Computed values

Li2VO2F, (100) film, about 9 Å thick (on the ordered crystal's own axes) | LDA | computed band gap E_g: 0.00 eV
MoSeTe [P63mc], nanosheet, N = 2 layers | HSE06@PBE | computed band gap E_g: 1.21 eV
Ga2CO [P3m1] | PW91 | computed band gap E_g: 0.00 eV
MgZnO2(010) surface [Pmc21], 22.4 Å thick | r2SCAN | computed band gap E_g: 2.14 eV [lab value: MgZnO2 (alloy, P63mc): band gap = 4.5 eV (film)]
MoGeSi(001) surface [Cmcm], 11.6 Å thick | r2SCAN | computed band gap E_g: 0.00 eV
TiMg(110) surface [Pm-3m], 7.1 Å thick | PBEsol | computed band gap E_g: 0.00 eV
YOCl(101) surface [P4/nmm], 6.6 Å thick | HSE06@PBE | computed band gap E_g: 5.93 eV
alpha-quartz SiO2(0001) surface [P3221], 5.5 Å thick | HSE06@PBE | computed band gap E_g: 5.43 eV [lab value: bulk SiO2 (quartz, P3121): band gap = 9.0 eV (approximate)]
HfNb2VO8 [P2/m] | LDA | computed band gap E_g: 0.00 eV
CdHgTe2 [P3m1], (11-20) surface, 11.7 Å film | PW91 | computed band gap E_g: 1.03 eV
GeSi3 [P2/m], (001) surface, 6.7 Å film, hydrogen-capped | PBE | computed band gap E_g: 1.14 eV
β-Ga2O3 | HSE06@PBE | computed band gap E_g: 4.29 eV [lab value: band gap = 4.8 eV (β, 298 K)]
LaZn3Pb2 [P6/mmm] | PBE | computed band gap E_g: 0.00 eV
NbTe4(110) surface [P4/mcc], 18.4 Å thick | HSE06 | computed band gap E_g: 0.00 eV [lab value: bulk NbTe4 (P4/mcc): band gap = 0 eV (metallic, no gap)]
Pb2SeTe [R-3m], (11-20) surface, 4.4 Å film | HSE06 | computed band gap E_g: 1.86 eV [lab value: bulk PbSe0.5Te0.5 (alloy, Fm-3m): band gap = 0.3 eV (300 K, optical gap)]
cubic perovskite NaTaO3 | HSE06@PBE | computed band gap E_g: 4.05 eV [lab value: NaTaO3 (perovskite): band gap = 4.0 eV (approximate value)]
B4Ge [Cm] | PBE | computed band gap E_g: 0.00 eV
Hf4GeSiN8 [C2/m] | HSE06@PBE | computed band gap E_g: 2.00 eV
LaYAl2O6 [R32] | GW (G0W0 from PBE) | computed band gap E_g: 6.89 eV
In3PAs2(110) surface [C2221], 11.4 Å thick | HSEsol | computed band gap E_g: 1.50 eV [lab value: bulk In3PAs2 (alloy, F-43m): band gap = 0.7 eV (0 K, transmission edge and photoluminescence)]
CoNi2Si6 [P-3m1], (10-10) surface, 9.8 Å film | PBE | computed band gap E_g: 0.00 eV
argutite (GeO2), (100) surface, 4.4 Å thick | HSE06@PBE | computed band gap E_g: 4.40 eV [lab value: bulk GeO2 (rutile, P42/mnm): band gap = 4.68 eV]
ReGe2(100) surface [C2/m], 16.0 Å thick | LDA | computed band gap E_g: 0.00 eV
W, (111) slab, roughly 7 Å in thickness, outermost W sites occupied by Fe | LDA | computed band gap E_g: 0.00 eV